Computed values

formula	symmetry	case	theory	result	measured
In₂O₃	Ccce	temperature: 300	Boltzmann equation in PET-MAD, on a structure that the potential relaxed and DFT didn't	isotropic average of the lattice thermal conductivity κl at 300 K from MLP-based BTE calculations 4.70 W/(m K); κph at 300 K along the most thermally conductive direction, from the BTE using a machine learning potential (MLP) 5.07 W/(m K); lowest directional lattice thermal conductivity at 300 K from the Boltzmann transport equation with a machine-learning interatomic potential 4.43 W/(m K); max-to-min anisotropy ratio of the phonon thermal conductivity at 300 K from BTE calculations with a machine-learned force field 1.14; MLIP-BTE average κ_lat at 300 K with no isotope scattering 4.71 W/(m K); mean relative phonon linewidth at 300 K (BTE, machine-learning potential) 2.46 %	In2O3 (Ia-3): thermal conductivity = 13.1 W/(m K) (300 K)
SrPbSe₂	R3̄m	-	HSE06	assured HSE06 conduction-band complexity factor 1.1; assured conduction-band density of states effective mass at the HSE06 level 0.27 m₀; minimum vertical separation between the two lowest conduction bands near the CBM (HSE06, up to 5 eV) 1.43 eV; average effective mass of the heavier carrier (HSE06) 0.36 m₀	-
η-carbide-type Zr₄Pd₂O	-	-	PBEsol	theoretical density 8.31 g cm⁻³; formation energy ΔEcp relative to the most competing phases 4 meV/atom; density of states at the Fermi level 1.10 per eV per atom	-
ordered HfTe₀.₇₅Se₁.₂₅	P3m1	-	r²SCAN	net magnetization 0.0 μB/atom	-
ZnAl2SnN4	Pc	-	HSE06	valence band complexity factor Nv*K* from HSE06 1.8; smallest eigenvalue of the HSE06 hole effective mass tensor 1.94 m₀; HSE06 hole effective mass along the heaviest direction 2.50 m₀; HSE06 minimum direct VB1–VB2 splitting near the VBM 0.01 eV; assured p-type complexity factor at the HSE06 level 1.8; assured m*_DOS,h (HSE06) 3.20 m₀	-
Na₅Cu₃Ti₄O₁₂	C2/m	window: 50 140	r2SCAN+U	IR intensity of the strongest mode between 50 and 140 cm⁻¹ 14 km/mol per formula unit; volume-normalized sum of IR mode intensities from 50 to 140 cm⁻¹ 0.13 km/mol per Å³; relative contribution of the most intense infrared peak in the range 50–140 cm⁻¹ to the total intensity of the whole spectrum 0.00 %; highest Γ-point phonon frequency without LO–TO splitting 748 cm^-1	-
ordered Ta₀.₅Nb₀.₅Ge₀.₅Si₁.₅	P4mm	(101) facet	r²SCAN	surface energy σ 2.0 J/m²	-
AgPdAl2O4	R-3m	-	r²SCAN	theoretical density 6.46 g cm⁻³; formation energy ΔEcp relative to the most competing phases 14 meV/atom; cohesive energy per atom 5.39 eV atom⁻¹; density of states at the Fermi level 0.05 per eV per atom	-
ordered Zr₀.₅Ti₀.₅NbO₃N	P1̄	-	DD-RSH-CAM with spin-orbit coupling	calculated band gap 3.5 eV	-
CsLiWO₄	I4̄	-	HSE06	net magnetization 0.0 μB/atom	-
Mn₈FeGe₇N₁₆	P4̄	double counting: fixed, bands: r2scan, kelvin: 900	r2SCAN+DMFT at 900 K with a fixed double counting, paramagnetic, with an assumed rate for phonons	DMFT resistivity in the paramagnetic state at 900 K 1547 uOhm cm; Seebeck coefficient S of the paramagnetic phase at T = 900 K from DMFT -5 μV/K	-
Pt₈Si₃B	Cm	(012) facet	r²SCAN	surface energy σ 1.6 J/m²	-
CuPdO₂	Pmmm	-	HSE06	net magnetization 0.0 μB/atom	-
chalcopyrite CuAlSe₂	-	(211) facet	r²SCAN	surface energy σ 0.6 J/m²	-
Al2Zr5N8	P-3m1	-	r²SCAN	average volume per atom 12 Å³ per atom	-
Dy3Er3Pb2B2	Pmmm	(100) surface	r²SCAN	surface energy σ 1.2 J/m²	-